Simulation summary

Within DFT-LDA, Ti3CdC (Pm-3m) (remark: without LO-TO splitting) is found to have an ω_max(Γ) of 689 1/cm.

ordered Mg0.5Cd0.5Se (R3m) was studied in PET-OMAD-S (machine-learned potential) (remark: without LO-TO splitting), where its ω_max(Γ) equals 272 1/cm.

ordered Cd0.5Hg0.5S (P-4m2) was studied in DFT (PBEsol) (remark: without LO-TO splitting), where its ω_max(Γ) equals 279 1/cm.

Within DFT (PBEsol), GaBAs2 (R3m) (-1.5% [0001] uniaxial strain) (remark: without LO-TO splitting) is found to have an ω_max(Γ) of 655 1/cm.

NiRu2Al (F-43m) was studied in r2SCAN meta-GGA (remark: without LO-TO splitting), where its ω_max(Γ) equals 302 1/cm.

Within PET-OMAD-S (machine-learned potential), LiBeP (P4/nmm) (remark: without LO-TO splitting) is found to have an ω_max(Γ) of 615 1/cm.

Within DFT (PBEsol), Sr2Sn (Pnma) (remark: without LO-TO splitting) is found to have an ω_max(Γ) of 140 1/cm.

B2 MgY was studied in CHGNet 0.3.0 (machine-learned potential) (remark: without LO-TO splitting), where its ω_max(Γ) equals 161 1/cm.

Within DFT (PBEsol), tetragonal calcium acetylide (remark: without LO-TO splitting) is found to have an ω_max(Γ) of 1862 1/cm. Experiment gives it a highest zone-centre phonon of 1860 cm⁻¹ (powder).

In3P2As (I-4m2) was studied in PET-OMAD-S (machine-learned potential) (remark: without LO-TO splitting), where its ω_max(Γ) equals 314 1/cm.

Within DFT (PBE), ordered Ge0.5Si0.5C (P-4m2) (remark: without LO-TO splitting) is found to have an ω_max(Γ) of 761 1/cm.

Ta3Al5 (P4/mmm) was studied in DFT (PBEsol) (remark: without LO-TO splitting), where its ω_max(Γ) equals 325 1/cm.